Simulation summary

monoclinic Ga₂ScZr₆N₃ (space group C2/m, No. 12) / HSEsol / density of states within about 0.4 eV of the Fermi energy 0.582 states/eV per atom
tetragonal CdK₂SiTe₄ (space group I4̄2m, No. 121) / PET-OMAD-S (machine-learned potential) / V/N 32 Å³ per atom
CuNiSn4 (space group R-3m) / r2SCAN+rVV10 / formation enthalpy 0.0 eV atom⁻¹
tetragonal GaRu₂Ca₂Si (space group P4mm, No. 99) / PET-MAD-S 1.6 (machine-learned potential) / maximum phonon frequency at Γ (simulation cell) 368.9 cm-1
Rb2HgO2 (space group I4/mmm), -2% biaxial strain in the (110) plane / PET-OMat-S+D3(BJ) (machine-learned potential) / V/N 24 Å³ per atom; vs measured: unstrained Rb2HgO2 (I4/mmm): volume = 24.20 Å³/atom (diffraction)
cubic NS₂ (space group Im3̄, No. 204) / HSE06+D3(BJ) / calculated smallest direct gap 1.009 eV
Ta2O5 (space group C2/m), +2% biaxial strain in the (100) plane / DFT-PBEsol / V/N 18 Å³ per atom; vs measured: unstrained Ta2O5 (Pmmm): volume = 12.73 Å³/atom (diffraction)
orthorhombic Hf₃ScN₄ (space group Cmmm, No. 65) / hybrid DFT (HSE06) / density of states within about 0.2 eV of the Fermi energy 0.204 states/eV per atom
LiSe (space group Immm) / DFT (r2SCAN) / theoretical density 3.707 g/cm3 / mean NN distance 2.655 angstrom / lattice constant a 3.851 angstrom / b 5.372 angstrom / unit-cell parameter c 7.442 angstrom / mean Li-site bond distance (CN = 11) 2.984 angstrom
rhombohedral CrV₃Ti₂ (space group R3̄m, No. 166) / RPA@r2SCAN / formation enthalpy 0.0 eV atom⁻¹
tetragonal ordered Zn₀.₂₅Hg₀.₇₅S (space group I4̄2m, No. 121) / hybrid DFT (HSE06) (remark: without LO-TO splitting) / highest-frequency Γ mode without LO–TO splitting 295 cm-1
tetragonal SnPbAs₂ (space group I4̄2d, No. 122) / DFT (r2SCAN) (remark: doubtful: it relaxed to a cell whose proportions differ from the given one's by over 8%) / V/N 31 Å³ per atom
BaSrAl4O8 (space group P-31m) / DFT (LDA) / V/N 13 Å³ per atom
NiCuAl (space group Imm2), on the lattice of PtCuAl / DFT-PBEsol / electron-phonon coupling strength λ 0.362 / mean free path of electrons at 300 K 8.368 nm
tetragonal AlAgSiO₄ (space group I4̄, No. 82) / DFT (r2SCAN) / theoretical density 4.019 g/cm3 / mean NN distance 1.758 angstrom / lattice constant a 4.922 angstrom / unit-cell parameter c 7.741 angstrom / mean O-site bond distance (CN = 3) 1.931 angstrom
orthorhombic AlGaCuZr (space group Pmmm, No. 47) / DFT (r2SCAN) / formation enthalpy -0.5 eV atom⁻¹
monoclinic Pb₆Se₃TeS₂ (space group C2/m, No. 12) / hybrid DFT (HSE06) / calculated band gap Eg 0.6 eV
tetragonal Fe₂YGeSi (space group I4mm, No. 107), +0.75% biaxial strain in the (001) plane / hybrid DFT (HSE06) (remark: doubtful: the run may have ended in a false, metastable or unconverged electronic or spin state; without LO-TO splitting) / highest-frequency Γ mode without LO–TO splitting 330 cm-1
rhombohedral ScLuB₂O₆ (space group R3̄, No. 148) / DFT (r2SCAN) / static k value 12
Na2SnH6 (space group Fm-3m) / DFT (r2SCAN) / formation enthalpy 0.1 eV atom⁻¹
cubic GaHf₃ (space group Pm3̄n, No. 223) / PET-OMAD-S (machine-learned potential) / formation enthalpy -0.2 eV atom⁻¹
HfZrTi2Ni4Ge4 (space group Pm) / DFT (r2SCAN) / V/N 16 Å³ per atom
hexagonal NbRbS₂ (space group P6̄m2, No. 187) / MACE-MPA-0+D3(BJ) (machine-learned potential) / elastic constant C44 40.19 GPa / ν (Hill average) 0.277 / longitudinal wave velocity of the polycrystalline aggregate 5.664 km s⁻¹ / S-wave velocity of the polycrystalline material 3.146 km s⁻¹ / θD from elastic constants 378.4 K
tetragonal In₄TaHf (space group P4/mmm, No. 123), +1% biaxial strain in the (001) plane / DFT (r2SCAN) / frequency of the lowest Γ-point optical mode (negative values denote imaginary frequencies) 62.88 cm-1
monoclinic gallium antimonate (space group P2₁/c, No. 14) / MACE-MPA-0 (machine-learned potential) / frequency of the lowest Γ-point optical mode (negative values denote imaginary frequencies) 123.8 cm-1
monoclinic Al₂Ga₃InSb₆ (space group Cm, No. 8) / r2SCAN+SOC (remark: doubtful: it includes the strain energy of another functional's geometry) / enthalpy of mixing ΔH_mix from the Cm end members Ga₂AlSb₃ and In₂AlSb₃ 6.593 meV/atom
Nb3Co (space group Pm-3n) / SCAN / density of states within about 0.2 eV of the Fermi energy 0.711 states/eV per atom
NaCaLaBr6 (space group P3), -1.5% biaxial strain in the (11-20) plane / PET-OMat-S (machine-learned potential) / strain energy Es 1.764 meV/atom / average of the two in-plane principal stresses (tension taken as positive) -0.652 GPa
Ti2Pt2Ni2InAl (space group P-4m2) / DFT (r2SCAN) (remark: without LO-TO splitting) / highest-frequency Γ mode without LO–TO splitting 326 cm-1
tetragonal HgSr₂P₂ (space group I4/mmm, No. 139) / hybrid DFT (HSE06) / lattice constant a 4.418 angstrom / unit-cell parameter c 16.05 angstrom / theoretical density 4.643 g/cm3 / mean NN distance 2.640 angstrom
tetragonal CuScOS (space group P4/nmm, No. 129), at 5 GPa / SevenNet-0+D3(BJ) (machine-learned potential) / V/N 12 Å³ per atom
monoclinic Zn₄Mg₂SSe₂Te₃ (space group Pm, No. 6) / DFT-PBEsol (remark: doubtful) / static k value 10